Computed values

- Sr3Cu5O10 (space group P-1): DFT-r2SCAN volume per atom 13.8 Å³ per atom
- iron(III) fluoride (space group Cmcm, #63): r²SCAN+U volume per atom 13.5 Å³ per atom; vs measured: FeF3 (R-3c): volume 12.98 Å³/atom (diffraction)